* Sn<sub>3</sub>Mg<sub>4</sub>Ca<sub>4</sub>Ge in I4mm: DFT (LDA) calculated band-gap energy 0.00 eV
* Fe<sub>2</sub>Sr<sub>2</sub>OS<sub>2</sub>Cl<sub>2</sub> in I4/mmm, uniaxially strained by -2% along [001]: hybrid DFT (HSE06) (remark: doubtful) calculated band-gap energy 1.71 eV
* AgInGeO4 in I-4: DFT (LDA) calculated band-gap energy 0.45 eV
* Cu5Si in Cmmm: DFT (PBEsol) calculated band-gap energy 0.00 eV
* CsTe in Pbam: DFT (PBEsol) calculated band-gap energy 1.03 eV
* SrV<sub>2</sub>O<sub>6</sub> (strontium metavanadate) in C2/m: r2SCAN+D3(BJ) calculated band-gap energy 2.77 eV
* BeKAs in P-6m2, constrained to the KBeP lattice: DFT (r2SCAN) calculated band-gap energy 1.11 eV
* Ruddlesden-Popper Sr2TiO4 in I4/mmm: r2SCAN+D3(BJ)-ATM calculated band-gap energy 2.44 eV [observed: band gap = 3.25 eV (powder, photoelectrochemical photocurrent spectrum)]
* Zn<sub>2</sub>K<sub>3</sub>RbAs<sub>2</sub>H<sub>2</sub> in Pm, uniaxially strained by -2.4% along [001]: mBJ calculated band-gap energy 2.90 eV
* Mo<sub>2</sub>W<sub>2</sub>Te<sub>5</sub>Se<sub>3</sub> in Pm: rev-vdW-DF2 calculated band-gap energy 0.78 eV
* YAgS2 in P-421m: DD-r2SCANH calculated band-gap energy 2.53 eV
* Zn<sub>2</sub>BeSe<sub>3</sub> in Imm2, constrained to the BeZn<sub>2</sub>S<sub>3</sub> lattice: DFT (PBEsol) calculated band-gap energy 2.16 eV
* ZnIn2Se4 in P-42m, +1% biaxial strain in the (001) plane: vdW-DF3-opt1 calculated band-gap energy 0.79 eV [observed: unstrained ZnIn2Se4 (thiogallate, I-4): band gap = 1.74 eV (300 K, indirect, optical)]
* In<sub>4</sub>CuNi<sub>2</sub> in I4/mmm: hybrid DFT (HSE06) calculated band-gap energy 0.00 eV
* MnAgO<sub>2</sub> in C2/m, -2% equibiaxial strain in (100): PBEsol+DMFT (remark: not the ground state) calculated band-gap energy 1.67 eV [observed: unstrained MnAgO2 (C2/m): band gap = 1.43 eV (powder, indirect optical transition)]
* NiPtMo<sub>2</sub> in Pmmm: r2SCAN+rVV10 calculated band-gap energy 0.00 eV
* Mg2Hg4Se3S3 in P1: ωB97X calculated band-gap energy 5.66 eV
* CdMgO<sub>2</sub> in R-3m, +1.6% equibiaxial strain in (0001): PBEsol+D3(BJ) calculated band-gap energy 1.35 eV
* Ba<sub>2</sub>As in I4/mmm: hybrid DFT (HSE06) calculated band-gap energy 0.00 eV
* GaSF in R3m, under an applied pressure of 6 GPa: DFT (LDA) calculated band-gap energy 3.38 eV
* Cd<sub>6</sub>SeS<sub>5</sub> in P-62m: HSEsol calculated band-gap energy 1.32 eV
* zinc blende aluminum phosphide, -1.5% equibiaxial strain in (111): DFT (r2SCAN) calculated band-gap energy 1.80 eV [observed: unstrained AlP (zincblende, F-43m): band gap = 2.45 eV (298 K, indirect)]
* Ga2AlP2As in I-4m2: hybrid DFT (HSE06) calculated band-gap energy 2.14 eV
* Au<sub>2</sub>Cs<sub>3</sub>I in Immm: DD-r2SCANH calculated band-gap energy 4.40 eV
* CaVB4 in P6/mmm: optB88-vdW calculated band-gap energy 0.00 eV
* SbGa<sub>3</sub>N<sub>3</sub>As in P3m1: rSCAN calculated band-gap energy 0.00 eV
* Ru<sub>2</sub>MnHf in P4/mmm: DFT (r2SCAN) calculated band-gap energy 0.00 eV
* MoSnS<sub>4</sub> in Cm, +1.5% equibiaxial strain in (100): r2SCAN+rVV10 calculated band-gap energy 0.00 eV
* ZrLiSe<sub>2</sub> in P-3m1, uniaxially strained by +0.75% along [0001]: TM calculated band-gap energy 0.00 eV
* IrNiRu in I4mm: DFT (PBEsol) calculated band-gap energy 0.00 eV
* AlSH in P1: HSE06+D3(BJ) calculated band-gap energy 2.76 eV
* NiRhMg<sub>4</sub> in I422: DFT (PBEsol) calculated band-gap energy 0.00 eV